HSE06 run on ilmenite-type MgGeO3 in R-3, (10-11) surface, 8.2 Å film finished: computed band gap Eg = 4.17 eV; vs experimental value: bulk MgGeO3 (Pbca): optical gap 5.68 eV (polycrystal, 295 K, diffuse reflectance)
HSE06 run on trigonal Cu2SnP2 in P-3m1, (10-11) slab, film thickness 11.8 Å finished: computed band gap Eg = 0.00 eV
HISS run on monoclinic Y4N2S2Se in C2/m, (010) slab, film thickness 3.8 Å finished: computed band gap Eg = 3.50 eV
HSE06 run on orthorhombic La3Al2Sn2 in Immm, (100) slab, film thickness 11.0 Å finished: computed band gap Eg = 0.00 eV
HSE06 run on tetragonal YbNi4P2 in P4_2/mnm, (001) slab, film thickness 8.8 Å finished: computed band gap Eg = 0.00 eV; vs experimental value: bulk YbNi4P2 (P42/mnm): band gap 0 eV (metallic, no gap)
HSE06 run on tetragonal CaFe2Si2 in I4/mmm, (101) slab, film thickness 7.2 Å finished: computed band gap Eg = 0.00 eV
LDA run on trigonal CaAlSiH in P3m1, (11-20) slab, film thickness 6.2 Å finished: computed band gap Eg = 0.42 eV
r2SCAN run on monoclinic Ru4NiGe5 in C2/m finished: computed band gap Eg = 0.00 eV
HSE06+D3 run on monoclinic Zr3S3Se2Te in Cm finished: computed band gap Eg = 0.53 eV
optB88-vdW run on rock salt gallium monophosphide in Fm-3m finished: computed band gap Eg = 0.00 eV; vs experimental value: GaP (phase not stated): band gap 2.24 eV (indirect, fundamental absorption edge)
HSE06 run on rhombohedral CaHfN2 in R-3m, (11-20) slab, film thickness 11.4 Å finished: computed band gap Eg = 1.63 eV
HSE06 run on TiTa2W8, (001) film, about 14 Å thick (on the ordered crystal's own axes), with Nb for the outermost W finished: computed band gap Eg = 0.00 eV
HSE06 run on tetragonal Nb2Ir2In in P4/mbm, (100) slab, film thickness 3.8 Å finished: computed band gap Eg = 0.00 eV
HSE06 run on RbSnInCl6 in P312, (11-20) surface, 10.6 Å film finished: computed band gap Eg = 4.16 eV
RS-DDH run on AtBr3 in Cmc21 finished: computed band gap Eg = 1.36 eV
HSE06 run on cubic Y2RuCo in Fm-3m finished: computed band gap Eg = 0.00 eV
HSE06 run on V4MoPt5 in P4/mmm, (110) surface, 7.6 Å film finished: computed band gap Eg = 0.00 eV
r2SCAN run on Ba2PtAuAl4, thin film exposing the (010) face, slab thickness of about 8 Å, indexed in the ordered cell, Al atoms nearest the surface replaced with Ga finished: computed band gap Eg = 0.00 eV
HSE06 run on hexagonal YbZnPb in P6_3mc, (10-10) slab, film thickness 8.1 Å finished: computed band gap Eg = 0.00 eV
HSE06 run on monoclinic SrMg3Cu in P2_1/m, (110) slab, film thickness 8.1 Å finished: computed band gap Eg = 0.00 eV
HSE06+D3 run on trigonal Al2Si2P3Br3 in P31m, isolated sheet, 4-layer-thick film finished: computed band gap Eg = 2.50 eV
PBEsol+DMFT run on HfTiTa2Ge2 in I4mm finished: computed band gap Eg = 0.00 eV
HSE06 run on monoclinic Sr2Bi2O2Te3 in C2/m, (010) slab, film thickness 8.5 Å finished: computed band gap Eg = 1.56 eV
r2SCAN run on In2Sn7 in P-31m, (0001) surface, 8.6 Å film finished: computed band gap Eg = 0.00 eV